DFT results

According to PBE, Ge1 O8 Si2 Sn1 in Cmmm, No. 65 (+0.8% biaxial strain in the (001) plane) has a longest Sn–neighbour distance in the first coordination sphere of 2.086 Å and a strain perpendicular to the (001) plane of -0.471 %.
According to PBEsol, C1 Ge5 Si10 in P1, No. 1 has an atomic volume of 19.3 Å3/atom.
According to r2SCAN, molybdenum titanium niobium nitride (MoTi₃NbN₅) in I4mm, No. 107 has a density ρ of 6.736 g/cm3, a nearest-neighbor distance averaged over all atoms of 2.116 Å, a cell length a of 3.033 Å, a c-axis length of 21.57 Å and a Mo-site bond length averaged over the 6 nearest neighbours of 2.161 Å.
At the PET-OMAD-S+D3(BJ) (machine-learned potential) level, InGaAlN3 in Cm shows an atomic volume of 12.1 Å3/atom.
At the MACE-MPA-0+D3(BJ) (machine-learned potential) level, Cl3 Si1 in C2/m, No. 12 (+2.25% shear strain between [010] and [100]) shows a lowest ω_opt(Γ) (< 0 if imaginary) of 32.05 cm-1.
At the r2SCAN level, P1 Se3 Ti1 in R3̄, No. 148 shows a theoretical band gap of 0.00 eV.
At the PBE level, Al2 As1 In4 P5 in Pm, No. 6 (on the lattice of In4Ga2P5As) shows a theoretical minimum vertical band gap of 0.764 eV.
At the PBE level, rutile WO₂ shows an atomic volume of 11.2 Å3/atom. When WO2 (P21/c) is measured, the volume is 11.09 Å³/atom (diffraction).
According to MACE-MPA-0 (machine-learned potential), SrCaTiSnO6 in Pmm2 has a formation enthalpy of -2.78 eV per atom.
According to LDA, MnCoNi intermetallic in P3m1, No. 156 has a N(E) within ~0.2 eV of E_F of 1.807 states/eV per atom, an average v_F of 1.834 10⁵ m/s, an electron spin polarization in an energy window around E_F of 20.58 % and a maximum spin magnetic moment on a single atom of 1.990 Bohr magnetons.
According to PET-OMat-S (machine-learned potential), As1 Cd1 P1 Sn1 in R3m, No. 160 has a formation enthalpy of -0.09 eV per atom.
At the PBE level, lithium molybdenum iron phosphide (Li₄MoFe₃P₄) in Amm2, No. 38 (-1% biaxial strain in the (100) plane) shows a total magnetic moment per atom of 0.24 Bohr magnetons per atom.
At the MACE-MPA-0 (machine-learned potential) level, manganese zinc sulfide (MnZnS₂) in Cm, No. 8 shows an atomic volume of 21.0 Å3/atom.
According to r2SCAN, BaFe2P2O8 in P-1 (+2.4% uniaxial strain along [010]) has a maximum spin magnetic moment on a single atom of 3.647 Bohr magnetons, a ΔE vs. the undeformed cell of -0.012 meV/atom and a uniaxial stress (tension positive) of -0.173 GPa. Experimentally, unstrained BaFe2P2O8 (R-3) has an ordered moment of 5 μB (for Fe, powder neutron diffraction).
According to PET-MAD-S 1.6 (machine-learned potential), palladium arsenide (Pd₃As) in I4̄, No. 82 (+2% biaxial strain in the (001) plane) has an atomic volume of 15.5 Å3/atom.
At the r2SCAN level, a two-dimensional structure of B1 N1 shows a theoretical band gap of 5.24 eV.